DFT results

Q: What does DFT-LDA give for GaAlBN3 (Cm, #8)?
A: The average volume per atom is 9.1 Å3/atom.

Q: What does PET-MAD-S 1.6 (machine-learned potential) give for TiSiO4 (titanium orthosilicate) (Imm2, #44) (7.5 GPa)?
A: The average volume per atom is 16.2 Å3/atom.

Task: estimate the rVV10 result for Ga4TeSeS2 (P3m1, #156).
Answer: average volume per atom 25.4 Å3/atom

Task: estimate the GGA-PBE result for TaTiN2 (P-6).
Answer: average volume per atom 11.0 Å3/atom

Q: What does GGA-PBEsol give for PdPtGeSi (Pm)?
A: The average volume per atom is 15.4 Å3/atom.

In experiments on unstrained Ge (P43212), the volume is 20.45 Å³/atom (diffraction).
Q: What does GFN1-xTB (tight binding) give for germanium-III (under uniaxial strain of -1.2% in the [110] direction)?
A: The average volume per atom is 22.3 Å3/atom.

Task: estimate the MACE-MPA-0 (machine-learned potential) result for the indium gallium aluminum antimonide InGaAlSb3 (P3m1, #156) (under uniaxial strain of +1.2% in the [11-20] direction).
Answer: average volume per atom 32.0 Å3/atom

Task: estimate the PBE+D3(BJ) result for InBNAs (P-6m2) (at 0.5 GPa).
Answer: average volume per atom 18.4 Å3/atom

Task: estimate the PET-OMat-S (machine-learned potential) result for W3Mo2 (C2/m) (+0.8% biaxial strain in the (001) plane).
Answer: average volume per atom 16.2 Å3/atom

Q: What does PW91 give for the barium lead titanium oxide BaPbTi2O6 (P4mm, #99) (remark: doubtful: it relaxed to a cell whose proportions differ from the given one's by over 8%)?
A: The average volume per atom is 13.2 Å3/atom.

Task: estimate the EAM (force field) result for L11 NiCu (4.5 GPa).
Answer: average volume per atom 11.1 Å3/atom

Task: estimate the PET-OMat-S (machine-learned potential) result for the titanium molybdenum aluminum carbide Ti2MoAlC2 (P63mc, #186) ((11-20) in-plane biaxial strain of -1%).
Answer: average volume per atom 12.3 Å3/atom

Measurements on HFeO2 (Pnma) find a volume of 8.63 Å³/atom (273 K, diffraction).
Q: What does GGA-PBE give for goethite (HFeO2) (remark: not the ground state)?
A: The average volume per atom is 8.7 Å3/atom.

Q: What does PET-OMAD-S (machine-learned potential) give for the hafnium zirconium aluminum carbide Hf3Zr3Al6C10 (P-3m1, #164) (under uniaxial strain of -3% in the [0001] direction)?
A: The average volume per atom is 11.7 Å3/atom.

Q: What does GGA-PBEsol give for the hafnium cobalt nickel silicide HfCoNi2Si4 (Pm, #6) (under uniaxial strain of -2% in the [100] direction)?
A: The average volume per atom is 12.8 Å3/atom.

Q: What does GGA-PBE give for Sc4GeO8 (C2/m, #12)?
A: The average volume per atom is 12.3 Å3/atom.

Q: What does GFN1-xTB (tight binding) give for the gallium aluminum phosphide GaAlP2 (P3m1, #156) (under uniaxial strain of -1.6% in the [0001] direction)?
A: The average volume per atom is 21.7 Å3/atom.

Q: What does SevenNet-l3i5 (machine-learned potential) give for the hafnium niobium aluminum carbide Hf3Nb3Al2C4 (P3m1, #156)?
A: The average volume per atom is 14.5 Å3/atom.

Experimentally, Te (P3121) has a volume of 33.77 Å³/atom (diffraction).
Q: What does PBE+D3(BJ) give for tellurium-I?
A: The average volume per atom is 32.1 Å3/atom.

When unstrained VCoSi (Pnma) is measured, the volume is 12.23 Å³/atom (293 K, diffraction).
Q: What does PET-OMAD-S (machine-learned potential) give for the vanadium cobalt silicide VCoSi (Pnma, #62) ((001) in-plane biaxial strain of -3%)?
A: The average volume per atom is 11.2 Å3/atom.

Measurements on unstrained YAlO3 (P63/mmc) find a volume of 12.34 Å³/atom (diffraction).
Task: estimate the SevenNet-0+D3(BJ) (machine-learned potential) result for YAlO3 (yttrium orthoaluminate) (R-3c, #167) ((0001) in-plane biaxial strain of +1.5%).
Answer: average volume per atom 10.4 Å3/atom

Q: What does rigid-ion Morse (force field) give for the barium calcium titanium oxide BaCaTi2O6 (P4/mmm, #123) (under uniaxial strain of -1% in the [110] direction)?
A: The average volume per atom is 12.1 Å3/atom.

Task: estimate the PET-OMat-S (machine-learned potential) result for intermetallic Fe2CoPt (P2/m, #10).
Answer: average volume per atom 12.7 Å3/atom

Task: estimate the PET-OMat-S (machine-learned potential) result for intermetallic Ca2ZrMnBi4 (P-4m2, #115).
Answer: average volume per atom 28.6 Å3/atom

Q: What does MACE-MPA-0 (machine-learned potential) give for the lead cadmium mercury selenide PbCd6HgSe8 (Pm, #6) ((001) in-plane biaxial strain of +1.5%)?
A: The average volume per atom is 32.1 Å3/atom.

Q: What does PET-OMat-S (machine-learned potential) give for SnGeSb4Se8 (Cm, #8) ((010) in-plane biaxial strain of -3%)?
A: The average volume per atom is 27.8 Å3/atom.

In the lab, Na2S (Fm-3m) at ambient pressure shows a volume of 23.39 Å³/atom (diffraction).
Q: What does GGA-PBE give for Na2S (sodium sulfide) (P63/mmc, #194) (4 GPa)?
A: The average volume per atom is 18.5 Å3/atom.

Task: estimate the GGA-PBE result for ZnSiN2 (zinc silicon nitride) (P3m1, #156) (3 GPa).
Answer: average volume per atom 10.6 Å3/atom

Task: estimate the MACE-MPA-0 (machine-learned potential) result for the zirconium platinum silicide Zr4PtSi3 (Pm, #6).
Answer: average volume per atom 18.3 Å3/atom

Q: What does rev-vdW-DF2 give for HfTe2 (hafnium ditelluride) (P-3m1, #164)?
A: The average volume per atom is 29.8 Å3/atom.

Q: What does GGA-PBEsol give for ScSbO4 (I41/amd, #141)?
A: The average volume per atom is 13.0 Å3/atom.

As measured, unstrained ZnS (F-43m) has a volume of 20.51 Å³/atom (diffraction).
Q: What does Stillinger-Weber (force field) give for zinc blende ZnS (under uniaxial strain of -2% in the [111] direction)?
A: The average volume per atom is 19.7 Å3/atom.